NaGaTe2 (I-42d); HSE; calculated least direct gap 2.32 eV; calculated band gap with spin-orbit coupling 2.11 eV; density 4.23 g/cm³; energy above competing phases -2 meV/atom
Cu3Ag4F10 (Immm); r²SCAN+U; calculated least direct gap 1.96 eV
SnLiBr3 (R3c); HSE; calculated least direct gap 3.93 eV
β′-As2Te3 (P21/m); HSE; calculated least direct gap 0.72 eV [observed: As2Te3 (C2/m): band gap = 1.0 eV (298 K)]
CuSiO3 (Cmcm); r²SCAN+U; calculated least direct gap 2.44 eV [observed: CuSiO3 (dehydrated dioptase, R-3): band gap = 3.52 eV (powder, 300 K, UV-VIS reflectance)]
MnCoYF7 (P2_1/c); r²SCAN+U; calculated least direct gap 3.54 eV
Fr6Te2S (Pnma); HSE; calculated least direct gap 2.22 eV
Be3SrO4 (P-62c); r²SCANh; calculated least direct gap 5.48 eV; calculated band gap with spin-orbit coupling 5.47 eV; density 3.67 g/cm³; energy above competing phases -10 meV/atom
Mo2MgN4 (R-3m); HSE; calculated least direct gap 2.16 eV
HfPbF8 (I-4m2); HSE; calculated least direct gap 4.43 eV
VFeO4 (I-4); r²SCAN+U; calculated least direct gap 2.94 eV [observed: VFeO4 (P-1): optical gap = 2.1 eV]
FeSiN2 (Pna21); HSE; calculated least direct gap 3.49 eV
HfCrF6 (I4/mmm); HSE; calculated least direct gap 4.02 eV
TiSe2S (P2_1/m); r²SCAN+rVV10; calculated least direct gap 0.49 eV
CoI2O8 (Ama2); r²SCAN+U; calculated least direct gap 1.57 eV
HfYGe2N5 (P-1); r²SCAN; calculated least direct gap 3.08 eV